We ran DD-r²SCANH with spin-orbit coupling on orthorhombic LaScO₃ (Pnma, orthorhombic) and found that its calculated E_gap is 6.64 eV. Experimentally, LaScO3 (Pnma) has a band gap of 6.0 eV (onset of optical conductivity).
When N₂S₃O₅(011) (P2₁/c, monoclinic) is calculated with r²SCAN+rVV10, the γ_surf is 0.18 J/m².
We ran r2SCAN meta-GGA on Ag₁₈MnN₆Se₅O₁₈ (P1, triclinic) and found that its volume is 14.7 A^3/atom.
When Zr₄Pt₂C (Fd-3m, cubic) is calculated with r2SCAN meta-GGA, the ρ is 10.24 g/cm^3, the cohesive energy (E_coh) is 6.97 eV per atom and the N(E_F) is 0.662 per eV per atom.
When Ni₂C₆P₂O₉(100) (P-43m, cubic) (without spin polarization) is calculated with r²SCAN+rVV10, the ionization energy is 6.64 eV.
When YFeAl5 (P4/mmm) is calculated with r2SCAN meta-GGA, the formation energy is -0.35 eV per atom.
We ran RPBE on B2 TiCo(110) (Pm-3m, cubic) (remark: on (110), with the saddle 0.31 eV below the gas) and found that its RPBE activation energy for H₂O dissociation from the gas phase is 0.00 eV.
When the (012) surface of ScPd2Sn2 (Pmmn) is calculated with r2SCAN meta-GGA, the γ_surf is 1.10 J/m².
We ran r²SCANh on Mg₁₈Zn₁₇SnSe₁₈S₁₈ (P3m1, trigonal) and found that its calculated E_gap is 1.86 eV.
When the (100) surface of B19 WIr (Pmma) (sites: 1) is calculated with RPA, on RPBE's structures, the E_ads(F) from the RPA is -0.75 eV.
When GaAlTe₃ (Cc, monoclinic) is calculated with r2SCAN meta-GGA, the formation energy is -0.48 eV per atom.
We ran r2SCAN meta-GGA on Eu₃NbO₆ (P2₁/c, monoclinic) (remark: the magnetic order is undecided) and found that its magnetic moment is 2.00 μ_B/atom.